First-principles data

formula; space group; case; theory; remark; result; measured
BaBiO3; Pm-3m; initial space group R32; PBEsol; -; heat of formation -1.89 eV per atom; -
Cd5S3Se2; R3m; ε_biax = -0.5% in the (11-20) plane; Stillinger-Weber (force field); -; "strain energy E_s 0.500 meV atom⁻¹; average in-plane stress (tensile positive) -0.624 GPa"; -
HfO2; Pca21; [010] axis strained uniaxially by +1.6%; PBEsol; -; static ε_r 22.0; HfO2 (orthorhombic ferroelectric, Pca21): static permittivity = 30 (approximate value, polycrystalline film)
BaPd2PAs; P4/mmm; +2% biaxial strain in the (001) plane; TPSS; -; calculated band gap 0.00 eV; -
CuGaSTe; Aem2; -; PBEsol; -; heat of formation -0.35 eV per atom; -
Ba3O2S; I4/mmm; -; SevenNet-0 (machine-learned potential); -; volume per atom 26.5 Å³/atom; -
CuInAl4S8; R3m; ε_biax = -0.5% in the (11-20) plane; SevenNet-0 (machine-learned potential); -; volume per atom 18.7 Å³/atom; -
Co6PtNi; P-6m2; -1.6% uniaxial strain along [0001]; EAM (force field); -; "strain energy E_s 2.555 meV atom⁻¹; longitudinal stress in uniaxial tension (+) or compression (−) -4.507 GPa"; -
RbGaH4; I-4m2; applied [001]–[110] shear of +3%; LDA; -; calculated min. direct gap 3.608 eV; -
Ga2AsSb; Pmc21; [100] axis strained uniaxially by +1%; PBE; -; "a-axis length 4.265 Å; b-axis length 7.279 Å; c 6.941 Å; density 5.181 g/cm^3; average nearest-neighbor distance 2.548 Å; shortest As nearest-neighbour distance 2.494 Å"; -
L12 MgAg3; -; ε_biax = +0.5% in the (001) plane; TPSS; -; volume per atom 17.5 Å³/atom; unstrained MgAg3 (Pm-3m): volume = 17.34 Å³/atom (diffraction)
ScCrH2; Pmmm; +2% strain along [001], no Poisson relaxation; PBE; -; net magnetic moment μ 0.55 Bohr magnetons per atom; -
SnGe5N8; Pm; -; PET-OMat-S (machine-learned potential); -; lowest zone-center optical phonon frequency (negative if imaginary) 88.98 cm⁻¹; -
In3AlN4; P3m1; -; PBE; -; θ_D from the mean sound velocity 428.7 K; -
InGa3Se2S2; P3m1; -; MACE-MPA-0+D3(BJ) (machine-learned potential); without LO-TO splitting; highest-frequency Γ mode without LO–TO splitting 319 cm⁻¹; -
GeBi4Te7; P-3m1; -; LDA; -; volume per atom 31.9 Å³/atom; -